| Crystal | Symmetry | System | Functional | Remark | Result | experimental value |
|---|---|---|---|---|---|---|
| Sr2ZrTiO6 | Amm2 | - | rigid-ion Morse (force field) | doubtful | lowest q = 0 optical phonon frequency ν_opt (minus sign if imaginary) 93.20 cm⁻¹ | - |
| trigonal Cd3S2Se | P3m1 | at 3 GPa | PBEsol | - | unit-cell edge length a 4.121 Å; length of lattice vector c 10.11 Å; D_calc 5.365 g/cm^3; mean nearest-neighbor separation 2.506 Å | - |
| rhombohedral Al2NP | R3m | - | r2SCAN | - | Hill shear modulus 66.72 GPa; VRH-averaged elastic modulus E 169.3 GPa; stiffness matrix element C11 213.4 GPa; stiffness matrix element C12 68.22 GPa; stiffness matrix element C13 61.10 GPa; stiffness matrix element C33 300.4 GPa | - |
| wurtzite copper monochloride | P63mc | - | GFN1-xTB (tight binding) | - | volume 20.9 Å3/atom | volume = 21.25 Å³/atom (diffraction) |
| monoclinic MgCdZnO3 | Cm | at 4 GPa | LDA | - | electron effective mass m* 0.17 m_0 | - |
| cubic SrTiO3 | Pm-3m | - | GW (G0W0@PBE) | - | theoretical energy gap 3.37 eV | band gap = 3.2 eV (cubic perovskite) |
| CdNi2O4 | I41/amd | - | PET-OMat-S (machine-learned potential) | doubtful: it relaxed to a cell whose proportions differ from the given one's by over 8% | volume 11.5 Å3/atom | - |
| monoclinic YScInN3 | Cm | +3% shear strain between [001] and [010] | r2SCAN | - | directionally averaged hole effective mass (harmonic mean) 0.485 m_0; E(ε) − E(0) 4.426 meV atom⁻¹; σ_shear 3.633 GPa | - |
| cubic FeAl (iron monoaluminide) | Pm-3m | +1% uniaxial strain along [001] | PBE | - | net magnetization 0.37 μB per atom | - |
| HfPtSe4 | P2/m | +2% biaxial strain in the (100) plane | HSE06 | doubtful: the k-points may have missed a band edge, or a crossing of bands | theoretical energy gap 0.51 eV | - |
| orthorhombic FeIrNi2 | Pmm2 | at 3 GPa | PBE | doubtful | density of states N(E) averaged over approximately EF ± 0.2 eV 1.092 states/eV per atom | - |
| hexagonal GeSiO4 | P63 | - | HSE06@PBE | - | theoretical direct band gap 6.207 eV | - |
| tetragonal K2PtBr4 (potassium bromoplatinite) | P4/mmm | +2.4% biaxial strain in the (001) plane | PBE | - | electron effective mass m* 0.82 m_0 | - |
| CuAu-I ordered InGaAs2 | P-4m2 | - | PBEsol | - | volume 25.4 Å3/atom | - |
| Zr3TiSe8 | Amm2 | - | PBE | - | volume 29.6 Å3/atom | - |
| Hf2ZrCN2 | I4mm | - | MACE-MPA-0 (machine-learned potential) | - | stiffness matrix element C44 151.0 GPa; Poisson's ratio νH in the Hill approximation 0.246; isotropic aggregate VP 6.679 km s⁻¹; isotropic aggregate VS 3.876 km s⁻¹; θD from the mean sound velocity 558.7 K | - |
| rhombohedral Na2HfMoO6 | R3 | - | PBEsol | doubtful | electron effective mass m* 0.59 m_0 | - |
| MgTiS3 | P4mm | - | r2SCAN+D3(BJ) | - | theoretical energy gap 1.19 eV | - |
| hexagonal Na2Te (disodium telluride) | P63/mmc | - | PBEsol | - | theoretical energy gap 0.50 eV | - |
| cubic caesium lead bromide | - | - | WC | - | volume 40.8 Å3/atom | volume = 40.45 Å³/atom (diffraction) |
| Ti3V2N5 | R-3m | at 5 GPa | WC | doubtful | density of states N(E) averaged over approximately EF ± 0.2 eV 0.501 states/eV per atom | - |
| MnO2 | I4/m | no spin | r2SCAN | - | energy relative to the FM-initialized state 1702 meV per Mn atom | - |
| Sn2GeMgO4 | - | 2D slab, +0.8% uniaxial strain along a shortest lattice vector | HSE06@PBE | - | theoretical energy gap 3.30 eV | - |
| ZrTaC2 | P4/mmm | - | LDA | - | density of states N(E) averaged over approximately EF ± 0.2 eV 0.281 states/eV per atom; ⟨vF⟩ 7.413 10⁵ m/s | - |
| trigonal YBiIn2O6 | P-3m1 | - | HSE06@PBE | - | theoretical energy gap 2.26 eV | - |
| tetragonal NaOH (caustic soda) | P4/nmm | - | HSE06@PBE | - | theoretical energy gap 5.21 eV | - |
| 2H-tungsten(IV) selenide | P63/mmc | +4.5% shear strain between [1-100] and [0001] | PBE+D3(BJ) | without LO-TO splitting | highest phonon wavenumber at q = 0 (without LO–TO splitting) 306 cm⁻¹ | unstrained WSe2 (P63/mmc): highest zone-centre phonon = 310 cm⁻¹ (resonant Raman scattering) |
| tetragonal Ca2ZrTiO6 | P4/mmm | - | PBE | - | formation enthalpy -3.10 eV atom⁻¹ | - |
| rhombohedral Pb2SSe | R-3m | - | RPBE | without LO-TO splitting | highest phonon wavenumber at q = 0 (without LO–TO splitting) 181 cm⁻¹ | - |
| trigonal Mg2ZnO3 | P-3m1 | +0.75% biaxial strain in the (0001) plane | PBEsol | without LO-TO splitting | highest phonon wavenumber at q = 0 (without LO–TO splitting) 606 cm⁻¹ | - |
| hexagonal Cs3AgO | P63/mmc | -1% biaxial strain in the (10-10) plane | PBEsol | - | length of lattice vector c 7.003 Å; D_calc 4.574 g/cm^3; mean nearest-neighbor separation 3.010 Å; shortest Cs–X distance (X in the first shell) 2.779 Å; maximum first-shell bond length around cesium 2.785 Å; strain along the (10-10) plane normal 0.414 % | - |
| CrGeTe3 | - | sheet | HSE03 | - | E_vac − E_CBM 4.26 eV | - |